orthorhombic ordered Mg₀.₂₅Zn₀.₇₅O (space group No. 25), uniaxially strained by +0.8% along [100]; hybrid DFT (HSE06); computed band gap Eg 2.85 eV [experiment: Mg0.25Zn0.75O (alloy, P63mc): band gap 3.83 eV (film, optical absorption)]
tetragonal LaRu₂Si₂ (space group No. 139); DFT (r2SCAN); density of states within about 0.2 eV of the Fermi energy 0.409 states/eV per atom
cubic perovskite BZO, at a pressure of 1.5 GPa; DFT (PBE); cell parameter a 4.214 Å; density ρ 6.135 g/cm^3; ⟨dNN⟩ 2.282 Å; d_min(Ba–first shell) 2.980 Å; largest Ba–ligand distance in the first coordination shell 2.980 Å; volumetric strain -0.975 % [experiment: BaZrO3 (Pm-3m) at ambient pressure: a = 4.19 Å; BaZrO3 (cubic, Pm-3m) at ambient pressure: density 6.26 g/cm³ (theoretical (X-ray) density)]
rhombohedral LiTaO₃ (lithium tantalate) (space group No. 167); MACE-MPA-0 (machine-learned potential); mean atomic volume 11.0 Å^3/atom [experiment: LiTaO3 (R3c): volume 10.57 Å³/atom (293 K, diffraction)]
orthorhombic ordered Zr₀.₅Ti₀.₅O₂ (space group No. 65), (100) plane strained biaxially by +1.6%; hybrid DFT (HSE06); computed band gap Eg 3.50 eV [experiment: unstrained Zr0.5Ti0.5O2 (alloy, Pbcn): band gap 3.65 eV (diffuse reflectance at room temperature)]
rhombohedral dichromium trisulfide; DFT (PBE); net spin moment 0.00 μB per atom
monoclinic PtCu₂ (space group No. 12), (001) plane strained biaxially by +2%; PET-MAD-S 1.6 (machine-learned potential); total energy per atom referenced to zero strain 8.837 meV/atom; mean in-plane stress (negative in compression) 5.448 GPa
trigonal ZrSiC₂ (space group No. 156); DFT (PBE); min. optical phonon freq. at Γ (imag. as negative) 18.20 1/cm
orthorhombic SrCu₂O₃ (space group No. 65), at a pressure of 3 GPa; DFT (r2SCAN); min. optical phonon freq. at Γ (imag. as negative) 130.3 1/cm
MoCoAl2 (space group P4/mmm); MACE-MPA-0 (machine-learned potential); min. optical phonon freq. at Γ (imag. as negative) 113.2 1/cm
Li4AgCuP2 (space group R3m); PET-MAD-S 1.6 (machine-learned potential); enthalpy of formation -0.52 eV/atom
rhombohedral Fe₂Co₄TlGa (space group No. 166); DFT (PBE); net spin moment 1.28 μB per atom
trigonal ordered TaGe₀.₅Sn₀.₅ (space group No. 156); rVV10; mean atomic volume 23.5 Å^3/atom
monoclinic CaMgCl₄ (space group No. 10); r2SCAN+rVV10; computed band gap Eg 5.58 eV
hexagonal Li₃Ti₃Co₆Pd (space group No. 194); DFT (PBE); cell parameter a 4.739 Å; lattice constant c 17.55 Å
NbRu11 (space group R32); GFN1-xTB (tight binding); polycrystalline shear modulus in the Voigt-Reuss-Hill approximation 139.6 GPa; isotropic Young's modulus in the Voigt–Reuss–Hill (VRH) scheme 342.8 GPa; C11 391.3 GPa; C12 119.2 GPa; C13 106.2 GPa; C33 447.2 GPa